r2SCAN predicts that scheelite-type scandium vanadate in I4₁/a, No. 88 (-1.5% biaxial strain in the (001) plane) has a theoretical minimum direct band gap of 2.811 eV. In the lab, unstrained ScVO4 (I41/amd) shows an optical gap of 3.49 eV (77 K, lowest band of the luminescence excitation spectrum).
optB86b-vdW predicts that AlGe2Sb in I-42d (remark: doubtful: the gap is so narrow that the bands may be crossed or inverted) has a theoretical minimum direct band gap of 0.081 eV.
r2SCAN+D3(BJ) predicts that InRbC₂O₆ in R3̄, No. 148 has a theoretical minimum direct band gap of 4.728 eV.
r2SCAN+D3(BJ)-ATM gives Sn2OFBr in Cmme (remark: doubtful: the cell's symmetry or starting geometry may have kept it from a lower structure) a theoretical minimum direct band gap of 2.160 eV.
HSE06 gives RbC in Immm, No. 71 a theoretical minimum direct band gap of 4.472 eV.
BEEF-vdW gives SiC in P-6m2 (at 4 GPa) a theoretical minimum direct band gap of 1.888 eV. When SiC (cubic, F-43m) at ambient pressure is measured, the smallest direct gap is 6.0 eV (300 K).
HSE06+D3(BJ) gives silicon phosphide in P3̄m1, No. 164 (-1% biaxial strain in the (0001) plane) a theoretical minimum direct band gap of 2.774 eV. When unstrained SiP (Cmc21) is measured, the band gap is 1.71 eV.
DD-RSH-CAM predicts that magnesium tantalate in P4₂/mnm, No. 136 (+1.6% uniaxial strain along [110], other dimensions held) has a theoretical minimum direct band gap of 5.485 eV. In experiments on unstrained MgTa2O6 (P42/mnm), the band gap is 4.28 eV (absorption edge in optical transmission).
HSE06 gives AlInS₂ in P1̄, No. 2 a theoretical minimum direct band gap of 1.152 eV.
HISS gives Ag₄SrP₂ in R3̄m, No. 166 (remark: doubtful) a theoretical minimum direct band gap of 0.212 eV.
LDA predicts that CaMgTl2BrCl5 in P1 (at 1 GPa) (remark: doubtful) has a theoretical minimum direct band gap of 3.416 eV.
HSE06 gives magnesium selenide in Pmmn, No. 59 a theoretical minimum direct band gap of 3.622 eV. Experimentally, MgSe (zinc blende, F-43m) has a band gap of 4.05 eV (300 K).